cristobalite-type aluminium phosphate in I$\bar{4}$ / PET-OMat-S (machine-learned potential) / volume: 16.1 Å³/atom; vs measured: AlPO4 (P3121): volume 12.86 Å³/atom (diffraction)